Crystal	Symmetry	Case	Functional	Remark	Result	observed
tetragonal SrZrPd4Al4	P4mm	on the lattice of SrZrPd4Ga4	DFT (PBE)	-	computed E_g 0.00 eV	-
orthorhombic Rh4CoPb2P	Pbam	-	DFT (PBE)	-	largest local magnetic moment (spin contribution) 1.130 μB	-
TiTaVSi6	P2	-	r2SCAN meta-GGA	-	a 4.662 Å; lattice constant b 6.480 Å; cell length c 4.687 Å; calculated density 6.050 g/cc; average nearest-neighbor distance ⟨d_NN⟩ 2.515 Å; β (conventional cell) 119.7 °	-
KCdSb	P4/nmm	-	r²SCAN+D4	-	arithmetic mean of the Voigt and Reuss shear moduli 14.00 GPa; isotropic Young's modulus in the Voigt–Reuss–Hill (VRH) scheme 35.72 GPa; single-crystal elastic constant C11 56.25 GPa; single-crystal elastic constant C12 12.38 GPa; single-crystal elastic constant C13 15.72 GPa; single-crystal elastic constant C33 40.49 GPa	-
tetragonal MgB2H8	P42nm	-0.5% biaxial strain in the (100) plane	DFT-LDA	-	computed E_g 5.23 eV	-
rhombohedral ZnSnO3	R32	-	SevenNet-0 (machine-learned potential)	-	E_f -1.54 eV per atom	-
orthorhombic BaPbTi2O6	Pmm2	+3% shear strain between [001] and [010]	PW91	doubtful	electron effective mass m* 0.71 m0	-
tetragonal Fe2CoPd	P4/mmm	-1% biaxial strain in the (001) plane	DFT (PBEsol)	-	total magnetic moment per atom 1.89 μB/atom	-
Au	Fm-3m	-	PET-MAD-S 1.6 (machine-learned potential)	-	longitudinal wave velocity of the polycrystalline aggregate 2.834 km/s; aggregate shear-wave velocity V_S 1.097 km/s; Debye temperature from elastic wave velocities 141.7 K	longitudinal speed of sound 3.24 km/s (polycrystal, 295 K), transverse speed of sound 1200 m/s (293 K, hard-drawn), Debye temperature 164 K (calorimetric)
wolframite-type ScNbO4	P2/c	+2% biaxial strain in the (001) plane, other dimensions held	rSCAN	-	E(ε) − E(0) 10.89 meV/atom; mean in-plane stress (negative in compression) 7.631 GPa	-
CdZnNb2S7	C2	-	DFT (PBE)	-	V/N 24.6 Å^3/atom	-
orthorhombic FeSe	Cmme	-	rVV10	-	total magnetic moment per atom 0.00 μB/atom	-
cubic Zn4VN4	P-43m	-	DFT (PBEsol)	-	electronic density of states near the Fermi level (within about 0.2 eV) 0.371 states/eV per atom; spin polarisation of the electronic states near the Fermi level 69.54 %; largest local magnetic moment (spin contribution) 0.845 μB	-
rhombohedral Hf2Ta3C5	R-3m	+1% biaxial strain in the (0001) plane	r2SCAN meta-GGA	-	electronic density of states near the Fermi level (within about 0.2 eV) 0.252 states/eV per atom	-
Ge-I	-	-	r2SCAN meta-GGA	-	V/N 22.9 Å^3/atom	volume 22.64 Å³/atom (298 K, diffraction)
PbZnSe2	P3m1	at 2 GPa	HSE06@PBE	-	computed E_g^dir 1.912 eV	-
WC-type TaN	-	+2.4% uniaxial strain along [1-100]	MACE-MPA-0 (machine-learned potential)	without LO-TO splitting	highest Γ-point phonon frequency 430 cm-1	-
orthorhombic ordered LiBr0.5Cl0.5	Imma	-	r2SCAN meta-GGA	-	calculated density 2.912 g/cc; average nearest-neighbor distance ⟨d_NN⟩ 2.616 Å; a 7.467 Å; lattice constant b 10.57 Å; cell length c 7.468 Å	-
monoclinic NaAu7O4	C2/m	-	SevenNet-l3i5 (machine-learned potential)	-	softest optical mode frequency at q = 0 (negative if unstable) 20.55 cm-1	-
monoclinic YInGa4N6	Cm	-	DFT (PBE)	-	E_f -0.53 eV per atom	-
trigonal ordered GaSe0.75S0.25	P3m1	-	PBE+D3	without LO-TO splitting	highest Γ-point phonon frequency 326 cm-1	GaSe0.75S0.25 (alloy, P-6m2): highest zone-centre phonon 324.9 cm⁻¹ (300 K, Raman scattering)
tetragonal Ba2ScTaO6	P4/mmm	-3.6% biaxial strain in the (001) plane	HSE06+D3(BJ)-ATM	-	computed E_g^dir 2.660 eV	unstrained Ba2ScTaO6 (Fm-3m): band gap 4.66 eV (powder, diffuse reflectance)
monoclinic Si	C2/m	+1.6% biaxial strain in the (001) plane, other dimensions held	modified Tersoff (force field)	-	softest optical mode frequency at q = 0 (negative if unstable) 93.56 cm-1	-
orthorhombic ordered SnS1.5Se0.5	Imm2	-	PET-OMAD-S (machine-learned potential)	-	V/N 23.7 Å^3/atom	-